Computed values

We ran HSE06 on Sb2PTe3I3 (space group P31m) and found that its calculated least direct gap is 1.26 eV.
When Na3Li2SrNbNiAs4 (space group Pm) is calculated with HSE06, the calculated least direct gap is 0.85 eV.
When half-Heusler FeZrTe is calculated with HSEsol, the calculated least direct gap is 2.69 eV, the density is 8.61 g/cm³ and the energy above competing phases is 423 meV/atom.
When B3O3N (space group R32) is calculated with HSE06, the calculated least direct gap is 5.93 eV, the density is 2.25 g/cm³ and the energy above competing phases is 102 meV/atom.
When MgZn4S5 (space group I-4) is calculated with HSE06, the calculated least direct gap is 3.59 eV.
We ran HSE06 on scandium orthoaluminate perovskite and found that its calculated least direct gap is 6.74 eV.
We ran r2SCAN+U on copper aluminum dioxide (space group I-4m2) and found that its calculated least direct gap is 3.62 eV.
Measurements on Sr2Si5N8 (Pmn21) find an optical gap of 4.68 eV (at an unstated temperature, by diffuse reflection, on a powder) and an optical gap of 4.4 eV (approximate, reflection spectrum). We ran HSE06 on Sr2Si5N8 (space group Pmn2_1) and found that its calculated least direct gap is 4.50 eV and its calculated band gap with spin-orbit coupling is 4.46 eV.
When Sn2GeTe3 (space group P3m1) is calculated with HSE06, the calculated least direct gap is 0.73 eV.
We ran r²SCAN on Bi6UO12 (space group R-3) and found that its calculated least direct gap is 1.93 eV.
When La2BeAl2O7 (space group P-42_1m) is calculated with HSE06, the calculated least direct gap is 6.36 eV, the calculated band gap with spin-orbit coupling is 6.15 eV, the density is 4.92 g/cm³ and the energy above competing phases is 69 meV/atom.
When Cs11BaYZr5As12 (space group P1) is calculated with HSE06, the calculated least direct gap is 1.24 eV and the calculated band gap with spin-orbit coupling is 1.24 eV.
In the lab, LaGaO3 (Pnma) shows a band gap of 4.4 eV. We ran r²SCAN on rhombohedral perovskite lanthanum gallium oxide and found that its calculated least direct gap is 4.58 eV.
When ScTiSbO6 (space group P4_2nm) is calculated with HSE06, the calculated least direct gap is 3.69 eV, the calculated band gap with spin-orbit coupling is 3.69 eV, the density is 5.09 g/cm³ and the energy above competing phases is 20 meV/atom.
We ran HSE06 on RbAg3Sc2Te5 (space group Cmcm) and found that its calculated least direct gap is 1.38 eV.
When Ga2GeB2O8 (space group P2_1/c) is calculated with HSE06, the calculated least direct gap is 5.89 eV.
We ran HSE06 on ZnTiMoO6 (space group R3) and found that its calculated least direct gap is 4.58 eV, its calculated band gap with spin-orbit coupling is 4.51 eV, its density is 4.77 g/cm³ and its energy above competing phases is 101 meV/atom.
Measurements on Tl3AsSe3 (R3m) find a band gap of 1.3 eV. We ran HSE06 on thallium arsenic selenide (space group R3m) and found that its calculated least direct gap is 1.02 eV.
When CsSnBi (space group Pnma) is calculated with HSE06, the calculated least direct gap is 1.78 eV and the calculated band gap with spin-orbit coupling is 1.53 eV.
When disodium ditungstate (space group Cmce) is calculated with r²SCAN, the calculated least direct gap is 4.37 eV.
When Si3As4O12 (space group C2) is calculated with r2SCAN+rVV10, the calculated least direct gap is 4.65 eV.
We ran r²SCAN on Li3MgNiO2F3 (space group P2/m) and found that its calculated least direct gap is 2.77 eV.
When AZTS (space group Pm) is calculated with HSE06, the calculated least direct gap is 1.43 eV.
When Rb2BaGeTe4 (space group P2_13) is calculated with HSE06, the calculated least direct gap is 1.74 eV.
We ran HSE06 on AlGe2P (space group Pmm2) and found that its calculated least direct gap is 0.80 eV.
We ran HSE06 on Ca2Zr7O16 (space group R-3) and found that its calculated least direct gap is 5.62 eV and its calculated band gap with spin-orbit coupling is 5.49 eV.
When AgCoPtO4 (space group Imma) is calculated with HSE06, the calculated least direct gap is 2.55 eV.
When BiWSbO6 (space group Pca2_1) is calculated with HSE06, the calculated least direct gap is 2.86 eV.
We ran HSE06 on BaLa4Si3O13 (space group P6_3) and found that its calculated least direct gap is 6.46 eV.
As measured, Si3N4 (Fd-3m) has a band gap of 5.05 eV (γ, spinel). When γ-trisilicon tetranitride is calculated with HSE06, the calculated least direct gap is 4.81 eV.
We ran r2SCAN+rVV10 on MgIn2GeN4 (space group I-4) and found that its calculated least direct gap is 1.26 eV.
We ran HSE06 on OsBeGe (space group I4mm) and found that its calculated least direct gap is 2.20 eV and its calculated band gap with spin-orbit coupling is 0.91 eV.